Relaxed structures from a DFT study of interstitial Fe in HfO2 (Pca21)

They can include metastable forms and reference structures, such as a clean host or a free molecule. Learned potentials proposed many of the starting structures, and made any amorphous part.

A periodic cell (FeHf32O64, charge +6, net moment 4 μB), relaxed in HSE06 with forces of up to 0.16 eV/Å left:
97
Lattice="10.4923 0 0 5.2462 -10.0601 0 5.2462 0 -10.1175" pbc="T T T"
Hf 16.427 -8.861 -10.063
Hf 13.388 -1.257 -10.096
Fe 13.748 -8.656 -9.88
O 12.46 -9.688 -9.097
O 14.843 -9.662 -8.884
O 14.517 -4.916 -8.862
O 20.091 -9.989 -8.792
O 11.858 -5.18 -8.834
O 17.17 -5.122 -8.843
O 9.257 -4.745 -8.848
O 12.199 -0.076 -8.812
O 13.607 -7.369 -8.575
O 6.099 -2.636 -8.522
O 8.724 -7.254 -8.408
O 11.241 -2.8 -8.364
O 11.169 -7.806 -8.262
O 16.647 -7.748 -8.328
O 13.887 -2.258 -8.316
O 8.608 -2.059 -8.324
Hf 15.644 -6.158 -7.589
Hf 7.703 -3.781 -7.596
Hf 10.242 -6.057 -7.544
Hf 12.924 -3.844 -7.539
Hf 10.383 -1.205 -7.535
Hf 18.298 -8.8 -7.413
Hf 5.038 -1.313 -7.419
Hf 13.012 -8.741 -7.138
O 6.422 -0.09 -6.432
O 14.315 -9.984 -6.301
O 6.438 -5.217 -6.333
O 11.688 -5.217 -6.303
O 14.345 -4.877 -6.334
O 9.03 -4.83 -6.316
O 11.667 -0.139 -6.32
O 9.035 -9.941 -6.216
O 14.737 -7.42 -6.129
O 9.651 -7.271 -5.87
O 7.022 -2.794 -5.891
O 9.737 -2.232 -5.85
O 12.352 -2.859 -5.807
O 17.531 -7.836 -5.738
O 4.449 -2.235 -5.71
O 12.245 -7.828 -5.574
Hf 15.843 -8.899 -5.066
Hf 10.54 -8.898 -4.984
Hf 8.013 -6.193 -5.022
Hf 13.265 -6.144 -5.026
Hf 5.39 -3.897 -5.036
Hf 10.621 -3.853 -5.037
Hf 8.006 -1.247 -5.044
Hf 13.214 -1.236 -4.987
O 6.597 -0.224 -3.861
O 14.477 -9.896 -3.805
O 11.844 -5.266 -3.786
O 6.622 -5.212 -3.795
O 9.257 -4.872 -3.801
O 14.475 -4.844 -3.808
O 11.819 -0.201 -3.826
O 9.213 -9.896 -3.683
O 13.876 -7.235 -3.355
O 5.936 -7.884 -3.269
O 5.966 -2.866 -3.264
O 11.212 -2.856 -3.301
O 8.583 -2.214 -3.321
O 11.148 -7.957 -3.165
O 8.583 -7.227 -3.249
O 3.322 -2.18 -3.198
Hf 7.62 -8.913 -2.655
Hf 12.968 -8.917 -2.625
Hf 10.347 -6.213 -2.581
Hf 7.709 -3.857 -2.551
Hf 12.922 -3.89 -2.568
Hf 5.052 -6.197 -2.538
Hf 5.117 -1.227 -2.548
Hf 10.305 -1.19 -2.546
O 6.459 -5.192 -1.28
O 9.125 -4.891 -1.298
O 3.853 -4.807 -1.277
O 1.158 -0.187 -1.274
O 6.516 -0.231 -1.287
O 14.318 -9.863 -1.242
O 11.68 -5.288 -1.25
O 8.887 -9.764 -1.111
O 12.555 -7.788 -0.856
O 12.379 -2.949 -0.803
O 9.78 -2.231 -0.805
O 7.208 -7.833 -0.729
O 4.611 -7.158 -0.743
O 7.178 -2.885 -0.73
O 4.509 -2.09 -0.718
O 9.681 -7.429 -0.498
Hf 5.33 -8.905 -0.054
Hf 13.337 -6.116 -0.003
Hf 7.947 -5.95 -0.037
Hf 10.664 -3.881 -0.028
Hf 5.411 -3.793 -0.022
Hf 2.716 -1.389 -0.001

A periodic cell (FeHf32O64, charge +5, net moment 3 μB), relaxed in HSE06:
97
Lattice="10.4923 0 0 5.2462 -10.0601 0 5.2462 0 -10.1175" pbc="T T T"
Hf 10.662 -8.86 -10.081
Hf 13.464 -1.239 -10.059
Hf 16.599 -8.827 -9.954
Fe 13.885 -8.695 -9.949
O 14.986 -9.806 -9.05
O 12.583 -9.679 -9.116
O 14.518 -4.927 -8.854
O 15.064 -0.132 -8.893
O 17.708 -10.008 -8.777
O 11.883 -5.152 -8.828
O 17.174 -5.159 -8.838
O 9.291 -4.768 -8.836
O 13.827 -7.424 -8.625
O 8.651 -7.251 -8.474
O 6.098 -2.711 -8.507
O 11.257 -2.741 -8.381
O 11.236 -7.815 -8.256
O 13.914 -2.3 -8.299
O 8.596 -2.095 -8.33
O 16.604 -7.766 -8.198
Hf 10.264 -6.191 -7.59
Hf 15.613 -6.149 -7.566
Hf 7.712 -3.824 -7.587
Hf 12.901 -3.84 -7.53
Hf 10.339 -1.202 -7.509
Hf 5.078 -1.378 -7.393
Hf 18.327 -8.653 -7.255
Hf 12.903 -8.629 -7.202
O 14.257 -9.942 -6.377
O 6.411 -0.084 -6.418
O 9.023 -9.998 -6.261
O 6.423 -5.202 -6.308
O 11.645 -5.224 -6.306
O 9.027 -4.864 -6.294
O 14.319 -4.86 -6.319
O 11.63 -0.096 -6.329
O 14.665 -7.389 -6.108
O 9.478 -7.399 -5.984
O 6.978 -2.763 -5.921
O 9.69 -2.227 -5.853
O 12.299 -2.843 -5.819
O 4.412 -2.253 -5.663
O 12.147 -7.766 -5.597
O 17.442 -7.787 -5.629
Hf 15.769 -8.886 -5.077
Hf 7.972 -1.207 -5.084
Hf 10.519 -8.928 -5.007
Hf 7.996 -6.153 -4.98
Hf 13.237 -6.128 -5.013
Hf 5.378 -3.884 -5
Hf 10.591 -3.866 -5.04
Hf 13.182 -1.235 -4.995
O 6.563 -0.227 -3.854
O 14.432 -9.889 -3.831
O 11.822 -5.252 -3.778
O 6.617 -5.189 -3.763
O 9.257 -4.878 -3.773
O 14.456 -4.838 -3.797
O 11.774 -0.197 -3.84
O 9.175 -9.888 -3.725
O 13.861 -7.234 -3.363
O 8.558 -2.201 -3.35
O 8.578 -7.229 -3.258
O 11.195 -2.839 -3.313
O 11.136 -7.957 -3.217
O 5.891 -7.889 -3.235
O 5.944 -2.851 -3.228
O 3.295 -2.156 -3.189
Hf 7.584 -8.915 -2.67
Hf 12.951 -8.92 -2.616
Hf 10.345 -6.246 -2.55
Hf 12.899 -3.865 -2.567
Hf 5.045 -6.193 -2.515
Hf 7.71 -3.818 -2.509
Hf 5.089 -1.189 -2.521
Hf 10.285 -1.166 -2.543
O 11.674 -5.263 -1.252
O 6.461 -5.191 -1.258
O 9.106 -4.93 -1.275
O 3.855 -4.778 -1.285
O 1.143 -0.172 -1.269
O 6.504 -0.2 -1.254
O 8.853 -9.826 -1.202
O 14.315 -9.848 -1.247
O 12.564 -7.719 -0.921
O 9.774 -2.274 -0.851
O 12.366 -2.944 -0.797
O 7.294 -7.843 -0.736
O 4.639 -7.133 -0.719
O 7.194 -2.866 -0.709
O 4.507 -2.115 -0.73
O 9.795 -7.507 -0.587
Hf 13.358 -6.084 -0.015
Hf 7.941 -5.974 -0.004
Hf 10.66 -3.893 -0.019
Hf 5.427 -3.785 -0.011
Hf 2.736 -1.389 -0.011

A periodic cell (FeHf32O64, charge +4, net moment 2 μB), relaxed in HSE06 with forces of up to 0.17 eV/Å left:
97
Lattice="10.4923 0 0 5.2462 -10.0601 0 5.2462 0 -10.1175" pbc="T T T"
Hf 10.652 -8.851 -10.064
Hf 8.031 -1.358 -10.102
Hf 13.405 -1.221 -10.094
Hf 16.396 -8.845 -10.049
Fe 13.789 -8.666 -9.922
O 12.51 -9.712 -9.094
O 14.908 -9.872 -9.01
O 14.529 -4.908 -8.855
O 20.122 -10.048 -8.82
O 11.899 -5.173 -8.843
O 17.172 -5.157 -8.843
O 9.292 -4.787 -8.845
O 12.268 -0.036 -8.82
O 13.791 -7.416 -8.608
O 6.07 -2.7 -8.464
O 8.634 -7.231 -8.411
O 11.24 -2.786 -8.364
O 16.581 -7.796 -8.284
O 13.876 -2.267 -8.307
O 8.599 -2.135 -8.322
O 11.214 -7.831 -8.217
Hf 10.28 -6.187 -7.575
Hf 15.619 -6.176 -7.596
Hf 7.717 -3.836 -7.583
Hf 10.352 -1.181 -7.56
Hf 12.909 -3.85 -7.543
Hf 18.296 -8.776 -7.412
Hf 5.032 -1.326 -7.421
Hf 12.907 -8.67 -7.206
O 14.278 -9.942 -6.364
O 6.409 -0.109 -6.413
O 6.427 -5.23 -6.326
O 11.675 -5.233 -6.306
O 14.335 -4.864 -6.329
O 9.036 -4.849 -6.304
O 11.651 -0.147 -6.327
O 9.019 -9.953 -6.235
O 14.728 -7.379 -6.083
O 9.62 -7.3 -5.869
O 7.039 -2.811 -5.87
O 12.342 -2.868 -5.797
O 9.728 -2.214 -5.838
O 17.517 -7.835 -5.73
O 4.445 -2.232 -5.692
O 12.229 -7.817 -5.556
Hf 15.818 -8.894 -5.094
Hf 8.004 -1.214 -5.077
Hf 10.534 -8.912 -4.991
Hf 8.012 -6.186 -5.019
Hf 13.253 -6.131 -5.011
Hf 5.394 -3.893 -5.029
Hf 10.604 -3.862 -5.042
Hf 13.195 -1.229 -4.994
O 6.587 -0.226 -3.853
O 14.463 -9.874 -3.827
O 11.835 -5.254 -3.776
O 6.621 -5.2 -3.788
O 9.253 -4.871 -3.784
O 14.472 -4.835 -3.801
O 11.802 -0.196 -3.83
O 9.193 -9.889 -3.711
O 5.909 -7.868 -3.291
O 8.567 -7.225 -3.259
O 13.853 -7.211 -3.32
O 5.945 -2.855 -3.254
O 11.192 -2.845 -3.291
O 8.564 -2.183 -3.317
O 11.136 -7.959 -3.173
O 3.301 -2.167 -3.199
Hf 7.594 -8.906 -2.649
Hf 12.963 -8.915 -2.61
Hf 12.901 -3.871 -2.553
Hf 5.054 -6.192 -2.521
Hf 10.323 -6.24 -2.537
Hf 7.703 -3.827 -2.543
Hf 5.095 -1.202 -2.54
Hf 10.299 -1.156 -2.534
O 6.47 -5.187 -1.276
O 9.118 -4.856 -1.288
O 3.852 -4.795 -1.28
O 6.507 -0.218 -1.283
O 1.144 -0.148 -1.266
O 8.888 -9.777 -1.177
O 14.317 -9.85 -1.249
O 11.684 -5.263 -1.248
O 12.565 -7.786 -0.856
O 7.242 -7.805 -0.753
O 12.388 -2.919 -0.776
O 9.794 -2.222 -0.799
O 4.634 -7.143 -0.714
O 7.189 -2.864 -0.726
O 4.531 -2.123 -0.74
O 9.745 -7.381 -0.6
Hf 13.345 -6.119 -0.005
Hf 7.983 -5.97 -0.042
Hf 10.673 -3.867 -0.017
Hf 5.428 -3.808 -0.009

A periodic cell (FeHf32O64, charge +3, net moment 1 μB), relaxed in HSE06 with forces of up to 0.11 eV/Å left:
97
Lattice="10.4923 0 0 5.2462 -10.0601 0 5.2462 0 -10.1175" pbc="T T T"
Hf 10.654 -8.861 -10.075
Hf 16.307 -8.869 -10.079
Hf 13.388 -1.213 -10.103
Fe 13.754 -8.648 -9.9
O 12.419 -9.785 -9.065
O 14.86 -9.878 -8.966
O 14.525 -4.871 -8.859
O 20.059 -10.02 -8.824
O 11.896 -5.182 -8.844
O 17.164 -5.168 -8.849
O 9.286 -4.797 -8.849
O 12.204 -0.067 -8.838
O 13.782 -7.341 -8.521
O 8.614 -7.218 -8.385
O 11.223 -2.801 -8.355
O 6.033 -2.736 -8.426
O 16.554 -7.816 -8.303
O 13.848 -2.241 -8.3
O 8.586 -2.14 -8.33
O 11.182 -7.842 -8.234
Hf 10.286 -6.184 -7.576
Hf 15.596 -6.19 -7.606
Hf 7.709 -3.835 -7.589
Hf 10.343 -1.18 -7.566
Hf 18.272 -8.804 -7.458
Hf 12.908 -3.851 -7.55
Hf 5.02 -1.309 -7.441
Hf 12.89 -8.729 -7.296
O 6.399 -0.135 -6.394
O 9.024 -9.935 -6.254
O 14.281 -9.918 -6.347
O 6.429 -5.234 -6.332
O 11.677 -5.226 -6.307
O 14.325 -4.856 -6.335
O 9.039 -4.842 -6.31
O 11.655 -0.157 -6.329
O 14.846 -7.31 -5.978
O 7.064 -2.823 -5.85
O 9.67 -7.264 -5.838
O 12.348 -2.863 -5.793
O 9.733 -2.204 -5.826
O 7.077 -7.861 -5.737
O 4.455 -2.226 -5.709
O 12.277 -7.835 -5.613
Hf 15.842 -8.885 -5.084
Hf 8.009 -1.206 -5.071
Hf 10.561 -8.9 -5.007
Hf 8.017 -6.191 -5.03
Hf 13.266 -6.148 -5.023
Hf 5.399 -3.894 -5.038
Hf 10.613 -3.862 -5.043
Hf 13.207 -1.216 -5.009
O 14.481 -9.874 -3.818
O 11.848 -5.25 -3.778
O 6.628 -5.202 -3.792
O 9.258 -4.868 -3.786
O 14.485 -4.838 -3.801
O 6.604 -0.214 -3.843
O 11.827 -0.197 -3.822
O 9.21 -9.885 -3.741
O 5.923 -7.875 -3.28
O 8.572 -7.22 -3.257
O 13.846 -7.208 -3.301
O 5.946 -2.849 -3.258
O 11.191 -2.85 -3.281
O 8.568 -2.178 -3.303
O 11.153 -7.946 -3.19
O 3.303 -2.165 -3.209
Hf 7.629 -8.907 -2.631
Hf 12.968 -8.911 -2.598
Hf 5.06 -6.198 -2.52
Hf 10.32 -6.238 -2.533
Hf 12.912 -3.87 -2.549
Hf 7.699 -3.828 -2.543
Hf 5.084 -1.189 -2.539
Hf 10.311 -1.159 -2.534
O 14.33 -9.847 -1.252
O 11.689 -5.257 -1.253
O 6.47 -5.188 -1.276
O 3.847 -4.807 -1.279
O 9.119 -4.845 -1.29
O 1.168 -0.159 -1.273
O 6.518 -0.228 -1.287
O 8.95 -9.801 -1.207
O 7.211 -7.799 -0.759
O 12.534 -7.811 -0.831
O 12.4 -2.903 -0.765
O 9.801 -2.206 -0.783
O 4.612 -7.153 -0.715
O 7.195 -2.872 -0.72
O 4.551 -2.14 -0.748
O 9.725 -7.346 -0.607
Hf 13.332 -6.138 -0.004
Hf 8.001 -5.992 -0.034
Hf 10.678 -3.862 -0.017
Hf 5.425 -3.818 -0.008
Hf 2.806 -1.308 -0.01

A periodic cell (FeHf32O64, charge +2), relaxed in HSE06:
97
Lattice="10.4923 0 0 5.2462 -10.0601 0 5.2462 0 -10.1175" pbc="T T T"
Hf 13.308 -6.219 -10.11
O 11.917 -5.191 -8.87
O 9.269 -4.864 -8.877
O 14.538 -4.834 -8.869
O 6.714 -0.176 -8.871
O 11.862 -0.241 -8.88
O 14.535 -9.864 -8.844
O 19.891 -9.863 -8.833
O 17.181 -5.266 -8.848
O 11.22 -7.785 -8.402
O 16.358 -7.847 -8.399
O 5.973 -2.906 -8.359
O 8.577 -2.214 -8.367
O 13.789 -7.175 -8.308
O 11.182 -2.88 -8.312
O 13.819 -2.177 -8.346
O 8.649 -7.341 -8.225
Hf 12.955 -8.873 -7.564
Hf 17.89 -8.898 -7.56
Hf 15.551 -6.17 -7.596
Hf 10.376 -6.055 -7.619
Hf 7.701 -3.874 -7.61
Hf 12.953 -3.844 -7.598
Hf 5.066 -1.298 -7.603
Hf 10.253 -1.218 -7.587
Fe 9.882 -8.654 -7.371
O 11.265 -9.853 -6.526
O 8.793 -9.92 -6.407
O 14.11 -9.991 -6.295
O 6.465 -5.187 -6.325
O 11.729 -5.203 -6.322
O 9.094 -4.86 -6.334
O 14.34 -4.82 -6.327
O 11.473 -0.122 -6.311
O 9.83 -7.285 -5.926
O 7.103 -2.756 -5.891
O 17.574 -7.846 -5.785
O 15.018 -7.221 -5.836
O 12.399 -2.834 -5.821
O 4.536 -2.168 -5.802
O 9.781 -2.236 -5.777
O 12.441 -7.856 -5.726
Hf 8.038 -6.21 -5.084
Hf 13.326 -6.197 -5.053
Hf 5.42 -3.853 -5.065
Hf 15.847 -8.846 -4.976
Hf 10.701 -3.869 -5.036
Hf 13.265 -1.194 -5.047
Hf 8.109 -1.302 -4.937
Hf 10.714 -8.772 -4.838
O 6.718 -0.16 -3.866
O 9.323 -9.915 -3.812
O 6.692 -5.243 -3.808
O 11.935 -5.235 -3.787
O 9.294 -4.865 -3.808
O 14.572 -4.851 -3.787
O 11.946 -0.181 -3.801
O 14.582 -9.933 -3.742
O 8.707 -7.285 -3.391
O 13.909 -7.251 -3.29
O 11.257 -2.875 -3.268
O 6.042 -2.841 -3.313
O 3.381 -2.209 -3.286
O 6.015 -7.888 -3.232
O 8.656 -2.232 -3.206
O 11.305 -7.862 -3.122
Hf 7.756 -8.896 -2.557
Hf 13.033 -8.908 -2.495
Hf 5.106 -6.211 -2.515
Hf 10.347 -6.174 -2.505
Hf 7.72 -3.905 -2.517
Hf 12.995 -3.874 -2.52
Hf 5.108 -1.21 -2.545
Hf 10.399 -1.218 -2.494
O 9.126 -9.883 -1.286
O 11.76 -5.259 -1.256
O 6.489 -5.218 -1.268
O 3.862 -4.876 -1.262
O 9.12 -4.857 -1.274
O 1.282 -0.21 -1.29
O 6.512 -0.22 -1.314
O 14.392 -9.897 -1.238
O 7.2 -7.889 -0.768
O 9.784 -7.217 -0.758
O 1.935 -2.866 -0.751
O 4.561 -2.186 -0.768
O 12.457 -7.95 -0.677
O 4.553 -7.232 -0.739
O 7.18 -2.861 -0.737
O 9.819 -2.187 -0.704
Hf 5.486 -8.918 -0.075
Hf 10.653 -8.92 -0.057
Hf 13.31 -6.251 -0.002
Hf 10.699 -3.884 -0.021
Hf 5.43 -3.844 -0.014
Hf 2.814 -1.174 -0.01
Hf 8.053 -1.195 -0.012

A periodic cell (FeHf32O64, net moment 2 μB), relaxed in HSE06:
97
Lattice="10.4923 0 0 5.2462 -10.0601 0 5.2462 0 -10.1175" pbc="T T T"
Hf 10.75 -8.889 -10.053
Hf 16.081 -8.894 -10.104
Hf 18.562 -6.188 -10.107
Hf 10.642 -3.809 -10.105
Hf 15.946 -3.837 -10.106
Hf 8.024 -1.143 -10.073
Fe 13.605 -8.512 -9.951
O 14.563 -9.903 -8.854
O 17.14 -5.24 -8.854
O 14.505 -4.813 -8.861
O 19.761 -9.855 -8.845
O 11.883 -5.201 -8.843
O 9.274 -4.83 -8.847
O 6.541 -0.393 -8.753
O 11.938 -0.196 -8.846
O 16.47 -7.897 -8.3
O 8.566 -7.181 -8.289
O 13.793 -7.202 -8.334
O 11.193 -2.858 -8.29
O 8.575 -2.194 -8.291
O 13.809 -2.174 -8.295
O 11.155 -7.914 -8.248
O 5.916 -2.938 -8.248
Hf 12.868 -8.95 -7.55
Hf 18.228 -8.892 -7.57
Hf 10.31 -6.195 -7.571
Hf 15.555 -6.212 -7.605
Hf 7.686 -3.869 -7.575
Hf 12.933 -3.849 -7.561
Hf 5.043 -1.207 -7.562
Hf 10.321 -1.188 -7.565
O 9.083 -9.892 -6.306
O 14.32 -9.893 -6.322
O 6.453 -5.249 -6.318
O 11.703 -5.221 -6.313
O 14.329 -4.851 -6.326
O 9.081 -4.846 -6.317
O 6.438 -0.204 -6.271
O 11.71 -0.199 -6.334
O 7.177 -7.911 -5.763
O 9.781 -7.203 -5.778
O 15.022 -7.214 -5.817
O 7.171 -2.882 -5.751
O 12.406 -2.867 -5.767
O 9.79 -2.176 -5.763
O 12.397 -7.883 -5.75
O 4.528 -2.199 -5.74
Hf 15.897 -8.893 -5.095
Hf 8.038 -6.207 -5.056
Hf 10.665 -8.874 -5.033
Hf 13.295 -6.208 -5.048
Hf 5.419 -3.882 -5.048
Hf 10.659 -3.865 -5.038
Hf 8.035 -1.182 -5.045
Hf 13.289 -1.191 -5.048
O 9.268 -9.872 -3.796
O 14.532 -9.868 -3.803
O 6.666 -5.218 -3.78
O 11.911 -5.22 -3.787
O 14.541 -4.853 -3.779
O 9.278 -4.841 -3.792
O 6.66 -0.185 -3.779
O 11.887 -0.202 -3.816
O 5.95 -7.882 -3.322
O 8.608 -7.206 -3.275
O 13.847 -7.2 -3.25
O 11.215 -7.892 -3.228
O 11.199 -2.861 -3.237
O 5.953 -2.842 -3.248
O 3.329 -2.163 -3.231
O 8.585 -2.147 -3.232
Hf 7.678 -8.881 -2.627
Hf 12.99 -8.898 -2.54
Hf 5.098 -6.225 -2.493
Hf 10.336 -6.205 -2.524
Hf 12.948 -3.854 -2.515
Hf 7.69 -3.82 -2.542
Hf 5.078 -1.161 -2.52
Hf 10.341 -1.157 -2.518
O 14.371 -9.864 -1.272
O 9.121 -9.812 -1.281
O 11.723 -5.22 -1.26
O 6.453 -5.135 -1.267
O 3.848 -4.825 -1.257
O 9.117 -4.768 -1.288
O 1.257 -0.157 -1.28
O 6.525 -0.215 -1.272
O 7.06 -7.674 -0.931
O 12.457 -7.873 -0.746
O 4.55 -7.196 -0.691
O 9.787 -7.166 -0.698
O 1.919 -2.851 -0.71
O 7.18 -2.85 -0.698
O 4.54 -2.132 -0.717
O 9.822 -2.145 -0.698
Hf 8.031 -5.993 -0.026
Hf 8.084 -1.163 0

A periodic cell (FeHf32O64, charge -1, net moment 1 μB), relaxed in HSE06:
97
Lattice="10.4923 0 0 5.2462 -10.0601 0 5.2462 0 -10.1175" pbc="T T T"
Hf 16.036 -8.91 -10.102
Hf 18.549 -6.216 -10.107
Hf 13.243 -6.08 -10.104
Hf 15.921 -3.861 -10.109
Hf 10.625 -3.822 -10.104
Hf 8.004 -1.122 -10.092
Hf 10.816 -8.897 -10.044
Fe 13.625 -8.493 -9.978
O 14.541 -9.903 -8.868
O 19.753 -9.864 -8.861
O 17.127 -5.255 -8.853
O 14.49 -4.819 -8.852
O 11.852 -5.225 -8.827
O 9.253 -4.835 -8.844
O 6.52 -0.415 -8.759
O 11.919 -0.222 -8.846
O 16.46 -7.913 -8.297
O 8.549 -7.186 -8.281
O 13.808 -7.185 -8.275
O 5.901 -2.952 -8.251
O 11.182 -2.876 -8.284
O 8.563 -2.197 -8.292
O 13.796 -2.183 -8.295
O 11.129 -7.922 -8.219
Hf 12.866 -8.938 -7.594
Hf 18.217 -8.909 -7.588
Hf 10.291 -6.196 -7.565
Hf 15.55 -6.217 -7.597
Hf 7.671 -3.873 -7.58
Hf 12.927 -3.867 -7.565
Hf 5.03 -1.216 -7.567
Hf 10.308 -1.195 -7.578
O 9.077 -9.9 -6.322
O 14.319 -9.899 -6.342
O 6.451 -5.254 -6.307
O 11.695 -5.232 -6.305
O 9.07 -4.852 -6.313
O 14.322 -4.856 -6.315
O 6.436 -0.213 -6.283
O 11.709 -0.216 -6.34
O 7.175 -7.924 -5.779
O 9.777 -7.208 -5.77
O 15.029 -7.215 -5.796
O 7.161 -2.887 -5.759
O 12.401 -2.881 -5.767
O 9.787 -2.184 -5.767
O 12.4 -7.894 -5.743
O 4.526 -2.209 -5.741
Hf 15.896 -8.907 -5.102
Hf 8.03 -6.225 -5.052
Hf 8.025 -1.185 -5.062
Hf 13.285 -1.2 -5.053
Hf 10.666 -8.886 -5.044
Hf 13.294 -6.224 -5.039
Hf 5.413 -3.892 -5.036
Hf 10.654 -3.874 -5.036
O 9.273 -9.897 -3.821
O 14.519 -9.883 -3.82
O 6.671 -5.235 -3.769
O 11.908 -5.232 -3.782
O 9.276 -4.86 -3.789
O 14.546 -4.876 -3.768
O 6.654 -0.201 -3.787
O 11.879 -0.22 -3.821
O 5.934 -7.9 -3.345
O 8.601 -7.236 -3.285
O 11.203 -7.91 -3.231
O 13.834 -7.215 -3.235
O 5.946 -2.865 -3.244
O 11.186 -2.879 -3.239
O 3.319 -2.188 -3.244
O 8.567 -2.171 -3.248
Hf 7.67 -8.906 -2.595
Hf 12.975 -8.914 -2.536
Hf 5.101 -6.255 -2.479
Hf 10.315 -6.225 -2.519
Hf 12.938 -3.867 -2.505
Hf 7.685 -3.843 -2.519
Hf 5.067 -1.176 -2.528
Hf 10.316 -1.172 -2.531
O 9.108 -9.87 -1.321
O 14.354 -9.891 -1.291
O 11.704 -5.239 -1.257
O 6.421 -5.135 -1.257
O 3.825 -4.85 -1.251
O 9.094 -4.817 -1.28
O 1.226 -0.202 -1.3
O 6.51 -0.232 -1.277
O 7.041 -7.676 -1.004
O 12.447 -7.891 -0.746
O 4.55 -7.211 -0.672
O 9.782 -7.198 -0.705
O 1.897 -2.865 -0.714
O 7.164 -2.857 -0.692
O 4.521 -2.156 -0.723
O 9.794 -2.178 -0.714
Hf 8.073 -1.164 -0.009

A periodic cell (FeHf32O64, charge -2), relaxed in HSE06 with forces of up to 0.12 eV/Å left:
97
Lattice="10.4923 0 0 5.2462 -10.0601 0 5.2462 0 -10.1175" pbc="T T T"
Hf 10.902 -8.896 -10.051
Hf 16.034 -8.904 -10.111
Hf 18.555 -6.216 -10.1
Hf 10.632 -3.83 -10.102
Hf 13.246 -6.241 -9.934
O 19.748 -9.861 -8.883
O 14.496 -9.825 -8.943
O 11.898 -0.217 -8.862
O 11.825 -5.225 -8.801
O 17.135 -5.245 -8.841
O 9.244 -4.818 -8.831
O 14.505 -4.813 -8.824
O 6.512 -0.412 -8.782
O 16.42 -7.907 -8.294
O 8.533 -7.166 -8.26
O 5.905 -2.941 -8.266
O 11.189 -2.866 -8.27
O 8.564 -2.162 -8.292
O 13.799 -2.176 -8.286
O 11.096 -7.918 -8.176
O 13.751 -6.961 -7.931
Hf 12.909 -8.824 -7.685
Hf 18.222 -8.907 -7.607
Hf 12.938 -3.877 -7.561
Hf 7.672 -3.848 -7.584
Hf 5.045 -1.194 -7.578
Hf 10.299 -1.172 -7.611
Hf 10.286 -6.178 -7.548
Hf 15.583 -6.176 -7.532
O 14.342 -9.863 -6.399
O 11.729 -0.219 -6.374
O 9.088 -9.881 -6.344
O 6.481 -5.218 -6.278
O 11.704 -5.222 -6.291
O 9.075 -4.832 -6.301
O 14.361 -4.783 -6.264
O 6.463 -0.18 -6.317
O 7.188 -7.919 -5.802
O 9.793 -7.189 -5.753
O 7.162 -2.86 -5.774
O 12.411 -2.881 -5.762
O 9.803 -2.16 -5.785
O 12.424 -7.897 -5.69
O 15.097 -7.164 -5.707
O 4.559 -2.177 -5.73
Hf 10.687 -8.883 -5.062
Hf 15.906 -8.914 -5.128
Hf 8.026 -1.154 -5.107
Hf 13.299 -1.195 -5.074
Hf 8.042 -6.225 -5.041
Hf 13.322 -6.22 -5.042
Hf 5.426 -3.87 -4.999
Hf 10.661 -3.865 -5.034
O 9.279 -9.913 -3.853
O 14.505 -9.883 -3.858
O 11.862 -0.248 -3.862
O 11.917 -5.243 -3.777
O 9.292 -4.871 -3.777
O 6.652 -0.216 -3.801
O 6.697 -5.244 -3.746
O 14.571 -4.887 -3.736
O 5.92 -7.926 -3.376
O 8.608 -7.26 -3.302
O 3.321 -2.21 -3.266
O 8.55 -2.2 -3.285
O 11.185 -7.932 -3.202
O 13.828 -7.212 -3.205
O 5.953 -2.882 -3.214
O 11.184 -2.898 -3.241
Hf 7.652 -8.929 -2.624
Hf 10.284 -1.193 -2.57
Hf 12.968 -8.917 -2.548
Hf 5.129 -6.281 -2.45
Hf 10.296 -6.234 -2.508
Hf 7.703 -3.877 -2.466
Hf 12.944 -3.885 -2.502
Hf 5.063 -1.19 -2.539
O 9.093 -9.926 -1.369
O 1.179 -0.257 -1.354
O 14.325 -9.923 -1.33
O 6.493 -0.228 -1.279
O 11.696 -5.275 -1.248
O 6.403 -5.133 -1.235
O 3.815 -4.861 -1.236
O 9.086 -4.89 -1.247
O 7.014 -7.654 -1.112
O 12.451 -7.904 -0.724
O 9.752 -7.255 -0.674
O 7.161 -2.851 -0.677
O 12.368 -2.892 -0.727
O 4.514 -2.175 -0.726
O 9.765 -2.215 -0.743
O 4.552 -7.217 -0.647
Fe 8.293 -8.626 -0.098
Hf 10.654 -3.89 0
Hf 8.08 -1.162 -0.017
Hf 2.721 -1.132 0
